Within HSE06, Ba2Ni5Ge4 (C2/m) is found to have a calculated band-gap energy of 0.00 eV.

Ti$_{2}$ZnN MAX phase was studied in the RPA on formation and cohesion (on r²SCAN's orbitals), where its E$_{coh}$ (RPA) equals 4.80 eV atom⁻¹.

Within PBEsol+DMFT at 600 K with a fixed double counting, paramagnetic, Co3Ga2Sn2 (Immm) is found to have a calculated paramagnetic-phase band gap from dynamical mean-field theory of 0.0 eV, a mass renormalisation factor within DMFT of 1.56, a γ$_{DMFT}$ per f.u. of 22.3 mJ/(mol K²), an instantaneous on-site magnetic moment m$_{inst}$ (DMFT) of 1.375 μ_B and a long-time μ$_{loc}$ (DMFT) of 0.29 μ_B.

Sr$_{5}$Mn$_{5}$O$_{13}$(110) surface (P4/m) was studied in HSE06, as a correction to r²SCAN, where its E$_{vac}$ − E$_{VBM}$ (HSE06) equals 4.22 eV and its depth of the HSE06 conduction band minimum below the vacuum level equals 2.24 eV.

Within r²SCAN, NaBaAs (P$\bar{6}$2m) is found to have a ΔE$_{f}$ of -1.07 eV atom⁻¹.

Ta$_{4}$Mn$_{3}$Os (Pmmm) was studied in r²SCAN, where its K$_{0}$ equals 269 GPa.

Ti$_{3}$NbC (C2/m) was studied in r²SCAN, where its ΔE$_{f}$ equals -0.35 eV atom⁻¹.

Na$_{2}$LaTa$_{2}$O$_{7}$ (I4/mmm) was studied in r²SCAN, where its calculated density equals 6.77 g cm⁻³, its formation energy with respect to competing phases equals 68 meV per atom, its cohesive energy equals 6.44 eV atom⁻¹ and its total DOS at the Fermi energy equals 0.10 per eV per atom.

Within r²SCAN, K$_{3}$Cu$_{3}$P$_{2}$ (R$\bar{3}$m) is found to have a ΔE$_{f}$ of -0.42 eV atom⁻¹.

TlBiSe$_{2}$ (R$\bar{3}$m) was studied in HSE06, where its calculated minimum direct band gap equals 0.50 eV and its calculated energy gap including spin-orbit interaction equals 0.12 eV.

Cr$_{9}$CoB$_{6}$ (I4/m) was studied in r²SCAN, where its shear strain corresponding to the ideal shear strength equals 16 % and its ideal shear strength on the (001) plane along the a axis equals 26.0 GPa.

Within HSE06, YInO$_{3}$ (P6$_{3}$cm) is found to have a calculated minimum direct band gap of 3.87 eV.

Within HSE06, orthorhombic Ca$_{2}$Ge is found to have a calculated minimum direct band gap of 0.74 eV.

The (101) surface of Bi16O25 (I-42m) was studied in r²SCAN+rVV10 (remark: perhaps lowered by a distortion), where its surface formation energy equals 0.51 J m⁻².

L12 Ni$_{3}$Ge was studied in r²SCAN, harmonic, where its lowest zone-center optical phonon frequency from r2SCAN (imaginary modes shown as negative) equals 170 cm⁻¹, its highest q = 0 phonon frequency from the analytic part of the r2SCAN dynamical matrix equals 297 cm⁻¹, its lowest wavenumber of the cell-doubling phonons calculated with r2SCAN (negative if imaginary) equals 92 cm⁻¹, its r2SCAN most negative phonon frequency (0 if no imaginary modes) equals 0 cm⁻¹, its ω$_{max}$ (r2SCAN) equals 311 cm⁻¹ and its first moment of the normalized r2SCAN phonon density of states equals 194 cm⁻¹.

Ca$_{6}$N$_{3}$ClF$_{2}$ (P$\bar{3}$m1) was studied in G0W0 with the Bethe-Salpeter equation (from r²SCAN), where its calculated optical gap E$_{opt}$ from G_0W_0 plus the Bethe-Salpeter equation equals 3.23 eV, its lowest zero-momentum exciton energy E$_{X}$ (G0W0/BSE) equals 3.23 eV and its E$_{b}$ (lowest singlet exciton, G0W0 QP levels) equals 0.442 eV.

Within r²SCAN+U, BaNiO2 (#63) is found to have a ΔE$_{f}$ of -2.01 eV atom⁻¹.

MnPd$_{3}$Zn$_{12}$ (P4/mmm) was studied in PBEsol, where its K$_{0}$ equals 128 GPa.

Within r²SCAN, Na$_{2}$TeO$_{4}$ (Pbcn) is found to have a K$_{0}$ of 73 GPa.

Within r²SCAN, the (110) surface of ZrSnO4 (Cmmm) is found to have a surface formation energy of 1.37 J m⁻².

Within r²SCAN+U+rVV10, CuSiO3 (Pmma) is found to have a mean atomic volume of 11.2 Å^3/atom. Experimentally, CuSiO3 (R-3) has a volume of 15.50 Å³/atom (diffraction).

Within r²SCAN+U, Fe$_{17}$O$_{18}$ (P$\bar{1}$) is found to have a maximum magnetic moment on an individual atom of 3.91 μ_B, a J$_{s}$ of 0.00 T and a magnetic energy difference ΔE = E$_{other}$ − E$_{FM}$ (lowest-energy other order) of -46 meV per magnetic atom.

Sb$_{2}$OSe$_{2}$ (C2/m) was studied in G0W0@r²SCAN (with r²SCAN's spin-orbit coupling added), where its calculated minimum direct band gap (G0W0+SOC) equals 1.43 eV and its lowest direct bandgap relative to the fundamental bandgap (one-shot GW with spin-orbit interaction) equals 0.04 eV.

Within r²SCAN, the (0001) surface of K2NaSb (P63/mmc) is found to have a surface formation energy of 0.17 J m⁻².

Within HSE06, In8SbAs7 (F-43m) is found to have a Heyd–Scuseria–Ernzerhof (HSE06) bulk modulus B of 54 GPa, a G$_{HSE06}$ of 29 GPa and a HSE06 Young's modulus of 73 GPa.

Sc$_{2}$S$_{3}$ (C2/m) was studied in r²SCAN, where its mean atomic volume equals 21.3 Å^3/atom.

Within the RPA on formation and cohesion (on r²SCAN's orbitals), ZrSiO4 (I41/amd) (remark: from hcp Zr) is found to have a formation energy E$_{f}$ at the RPA level of -3.41 eV atom⁻¹. When ZrSiO4 (I41/amd) is measured, the formation enthalpy is -3.496 eV/atom (298 K, NIST-JANAF thermochemical tables).

Within r²SCAN, Zr$_{4}$SiC$_{3}$ (P6$_{3}$/mmc) is found to have a mean atomic volume of 14.7 Å^3/atom.

Within r²SCAN+rVV10, YPS$_{4}$ (P$\bar{1}$) is found to have a mean atomic volume of 23.6 Å^3/atom. Measurements on YPS4 (I41/acd) find a volume of 22.47 Å³/atom (diffraction).

SrLaIn (Pnma) (no spin) was studied in r²SCAN, where its ΔE$_{f}$ equals -0.50 eV atom⁻¹.

Within r²SCAN, AlCr$_{2}$S$_{4}$ (Fd$\bar{3}$m) is found to have a shear modulus μ of 37 GPa and a Young's modulus of 97 GPa.

Tl$_{3}$SiTe$_{3}$ (P$\bar{1}$) was studied in r²SCAN+rVV10, where its ΔE$_{f}$ equals -0.31 eV atom⁻¹.